First-principles data

Calculations on TiPbS3 in Pm-3m with GGA-PBEsol yield a density of electronic states g(E) within roughly 0.2 eV on either side of the Fermi level of 0.321 states/eV per atom.
With r2SCAN meta-GGA, we obtain for CoNiY2O6 in P-6m2 (remark: not the ground state) a density of electronic states g(E) within roughly 0.2 eV on either side of the Fermi level of 0.576 states/eV per atom, a spin polarization ratio near the Fermi energy of -80.27 % and a maximum local spin moment of 1.837 μB.
Calculations on NbOTe in Pmn21 with WC yield a density of electronic states g(E) within roughly 0.2 eV on either side of the Fermi level of 0.625 states/eV per atom.
With WC, we obtain for Mn4GaAlC4 in C2/m (remark: not the ground state) a density of electronic states g(E) within roughly 0.2 eV on either side of the Fermi level of 0.670 states/eV per atom, a spin polarization ratio near the Fermi energy of -47.08 % and a maximum local spin moment of 2.202 μB.
With GGA-PBEsol, we obtain for PdCo in Cmmm ([001] axis strained by +2%, remaining dimensions unchanged) a density of electronic states g(E) within roughly 0.2 eV on either side of the Fermi level of 1.017 states/eV per atom, a spin polarization ratio near the Fermi energy of -74.57 %, a maximum local spin moment of 1.908 μB, an E_strained − E_unstrained of 4.193 meV per atom and a uniaxial stress (tension positive) of 5.243 GPa. When unstrained Co0.5Pd0.5 (alloy, Fm-3m) is measured, the ordered moment is 1.97 μB (for Co, magnetic diffuse neutron scattering).
Calculations on Al2NiTa in I4/mmm (external pressure of 3 GPa) with optB88-vdW yield a density of electronic states g(E) within roughly 0.2 eV on either side of the Fermi level of 0.842 states/eV per atom and a Fermi-surface average of vF of 2.628 10⁵ m/s.
With r2SCAN meta-GGA, we obtain for RuFeCr2N in P4/mmm (external pressure of 3 GPa) a density of electronic states g(E) within roughly 0.2 eV on either side of the Fermi level of 1.114 states/eV per atom.
Calculations on a 2D form of Ni2SeTe (uniaxially strained by +2.4% along a shortest lattice vector, transverse dimensions unchanged) with GGA-PBEsol yield a density of electronic states g(E) within roughly 0.2 eV on either side of the Fermi level of 0.891 states/eV per atom, an E_strained − E_unstrained of 2.348 meV per atom and an in-plane uniaxial stress (+ tensile, − compressive) of 1.224 N/m.
With GGA-PBE, we obtain for AgPdAu2 in F-43m (constrained to the Au2NiAg lattice) a density of electronic states g(E) within roughly 0.2 eV on either side of the Fermi level of 0.292 states/eV per atom and a Fermi-surface average of vF of 9.369 10⁵ m/s.
Calculations on Ti2SnCGe2 in P3m1 with rev-vdW-DF2 yield a density of electronic states g(E) within roughly 0.2 eV on either side of the Fermi level of 0.575 states/eV per atom.
Calculations on CrGe2Se3 in Immm with DFT-LDA yield a density of electronic states g(E) within roughly 0.2 eV on either side of the Fermi level of 0.264 states/eV per atom, a spin polarization ratio near the Fermi energy of 99.84 % and a maximum local spin moment of 3.824 μB.
With GGA-PBEsol, we obtain for NbTaO4 in Cmmm (external pressure of 4 GPa) a density of electronic states g(E) within roughly 0.2 eV on either side of the Fermi level of 0.469 states/eV per atom.
Calculations on TaWC2 in R-3m (-3% biaxial strain in the (10-10) plane) with GGA-PBE yield a density of electronic states g(E) within roughly 0.2 eV on either side of the Fermi level of 0.387 states/eV per atom, a Fermi-surface average of vF of 7.121 10⁵ m/s, an E_strained − E_unstrained of 41.29 meV per atom and an average of the two in-plane principal stresses (tension taken as positive) of -20.64 GPa.
With GGA-PBEsol, we obtain for In2GaPAs2 in Immm (at 4 GPa) a density of electronic states g(E) within roughly 0.2 eV on either side of the Fermi level of 0.503 states/eV per atom.
Calculations on Hf4N3 in I4/mmm (-1% biaxial strain in the (001) plane) with GGA-PBEsol yield a density of electronic states g(E) within roughly 0.2 eV on either side of the Fermi level of 0.417 states/eV per atom, an E_strained − E_unstrained of 4.276 meV per atom and an average of the two in-plane principal stresses (tension taken as positive) of -5.427 GPa.
With WC, we obtain for rock salt TbN (uniaxial strain ε = +1.6% along [111]) (remark: doubtful) a density of electronic states g(E) within roughly 0.2 eV on either side of the Fermi level of 0.809 states/eV per atom and a spin polarization ratio near the Fermi energy of -82.05 %.
Calculations on PbGe9 in R3m with GGA-PBE yield a density of electronic states g(E) within roughly 0.2 eV on either side of the Fermi level of 0.084 states/eV per atom.
Calculations on L12 Au3Ni in Pm-3m with AM05 (remark: doubtful) yield a density of electronic states g(E) within roughly 0.2 eV on either side of the Fermi level of 0.614 states/eV per atom and a Fermi-surface average of vF of 5.186 10⁵ m/s.
With DFT-LDA, we obtain for NiZrSi2 in Pmn2_1 (under biaxial strain of -0.8% in the (001) plane) a density of electronic states g(E) within roughly 0.2 eV on either side of the Fermi level of 0.286 states/eV per atom, an E_strained − E_unstrained of 1.777 meV per atom and an average of the two in-plane principal stresses (tension taken as positive) of -2.546 GPa.
Calculations on Zn2Ba in Imma (under biaxial strain of -2% in the (001) plane) with GGA-PBE yield a density of electronic states g(E) within roughly 0.2 eV on either side of the Fermi level of 0.645 states/eV per atom.
With DFT-LDA, we obtain for Pd2BaCSe in P4mm (under biaxial strain of -1% in the (100) plane) a density of electronic states g(E) within roughly 0.2 eV on either side of the Fermi level of 0.349 states/eV per atom.
With GGA-PBEsol, we obtain for TaNb3As2P2 in Cm (-2% biaxial strain in the (001) plane) a density of electronic states g(E) within roughly 0.2 eV on either side of the Fermi level of 0.157 states/eV per atom, an E_strained − E_unstrained of 12.44 meV per atom and an average of the two in-plane principal stresses (tension taken as positive) of -6.079 GPa.
With GGA-PBEsol, we obtain for NiZr6Te2 in P-62m (under biaxial strain of +3.6% in the (0001) plane) a density of electronic states g(E) within roughly 0.2 eV on either side of the Fermi level of 0.728 states/eV per atom, an E_strained − E_unstrained of 33.95 meV per atom and an average of the two in-plane principal stresses (tension taken as positive) of 6.852 GPa.
With LAK, we obtain for Sn2CuAg in Pmm2 a density of electronic states g(E) within roughly 0.2 eV on either side of the Fermi level of 0.333 states/eV per atom and a Fermi-surface average of vF of 9.677 10⁵ m/s.
With GGA-PBEsol, we obtain for Cu3Ni2 in I4/mmm ([110] axis strained by +3%, remaining dimensions unchanged) (remark: doubtful) a density of electronic states g(E) within roughly 0.2 eV on either side of the Fermi level of 0.836 states/eV per atom.
With TPSS, we obtain for CrMoSi2 in P2_1 (under biaxial strain of -0.8% in the (100) plane) a density of electronic states g(E) within roughly 0.2 eV on either side of the Fermi level of 0.862 states/eV per atom.
Calculations on GeSe in P6_3/mmc with LDA (VWN) yield a density of electronic states g(E) within roughly 0.2 eV on either side of the Fermi level of 0.150 states/eV per atom and a Fermi-surface average of vF of 6.011 10⁵ m/s.
With r2SCAN meta-GGA, we obtain for Co5Ge2Si3 in P4/mmm (external pressure of 8 GPa) a density of electronic states g(E) within roughly 0.2 eV on either side of the Fermi level of 0.311 states/eV per atom, a spin polarization ratio near the Fermi energy of -17.01 % and a maximum local spin moment of 0.905 μB.
With DFT-LDA, we obtain for IrFeVGe in F-43m (remark: not the ground state) a density of electronic states g(E) within roughly 0.2 eV on either side of the Fermi level of 0.929 states/eV per atom, a Fermi-surface average of vF of 1.826 10⁵ m/s, a spin polarization ratio near the Fermi energy of 71.47 % and a maximum local spin moment of 1.471 μB.
Calculations on TaZrPb2O6 in P4/mmm (external pressure of 4 GPa) with r2SCAN meta-GGA yield a density of electronic states g(E) within roughly 0.2 eV on either side of the Fermi level of 0.435 states/eV per atom.
Calculations on NiCoIrSi6 in I4mm (external pressure of 6 GPa) with GGA-PBE yield a density of electronic states g(E) within roughly 0.2 eV on either side of the Fermi level of 0.295 states/eV per atom.
With DFT-LDA, we obtain for L10 FePt in P4/mmm (+0.5% biaxial strain in the (001) plane) a density of electronic states g(E) within roughly 0.2 eV on either side of the Fermi level of 0.707 states/eV per atom, a Fermi-surface average of vF of 4.682 10⁵ m/s, a spin polarization ratio near the Fermi energy of -20.58 %, a maximum local spin moment of 2.685 μB, an E_strained − E_unstrained of 0.647 meV per atom and an average of the two in-plane principal stresses (tension taken as positive) of 1.849 GPa. In the lab, FePt (P4/mmm) shows an ordered moment of 2.8 μB (for Fe, by neutron diffraction, on a bulk sample).